Calculated properties

- Ag2In2Te3Se (space group C2): r2SCAN+rVV10 computed Eg^dir (with SOC) 0.35 eV
- chalcopyrite zinc tin arsenide: r2SCAN+rVV10 computed Eg^dir (with SOC) 0.27 eV [lab value: band gap = 0.65 eV]
- Mg2HgZnSe4 (space group I-42m): r2SCAN+rVV10 computed Eg^dir (with SOC) 1.51 eV
- MgCdZn2Te4 (space group I-42m): r2SCAN+rVV10 computed Eg^dir (with SOC) 1.55 eV
- CaSnTeO6 (space group P-31c): r²SCAN computed Eg^dir (with SOC) 3.62 eV
- PbAuF5 (space group C2/c): r2SCAN+rVV10 computed Eg^dir (with SOC) 1.82 eV
- ThTeSeI2 (space group C2/m): r2SCAN+rVV10 computed Eg^dir (with SOC) 1.52 eV
- β′-As2Te3 (space group P21/m): r2SCAN+rVV10 computed Eg^dir (with SOC) 0.32 eV [lab value: As2Te3 (monoclinic, C2/m): band gap = 1.0 eV (0 K)]
- Sr2IBr3 (space group R-3m): r2SCAN+rVV10 computed Eg^dir (with SOC) 4.35 eV
- MgHg2S3 (space group Cmc21): r2SCAN+rVV10 computed Eg^dir (with SOC) 1.10 eV
- Ag2HgSiS4 (space group I-42m): r²SCAN computed Eg^dir (with SOC) 0.95 eV
- Sr2Sb2O2Se3 (space group C2/m): r²SCAN computed Eg^dir (with SOC) 0.96 eV [lab value: Sr2Sb2O2Se3 (P21/c): band gap = 1.72 eV (powder, diffuse reflectance)]
- barium hexafluorostannate (BaSnF6) (space group R-3): r²SCAN computed Eg^dir (with SOC) 6.39 eV
- ThSe2Br2 (space group C2/m): r2SCAN+rVV10 computed Eg^dir (with SOC) 1.65 eV
- LiI·2H2O (space group P-1): r2SCAN+rVV10 computed Eg^dir (with SOC) 4.15 eV
- ThHTeBr (space group R3m): r2SCAN+rVV10 computed Eg^dir (with SOC) 2.22 eV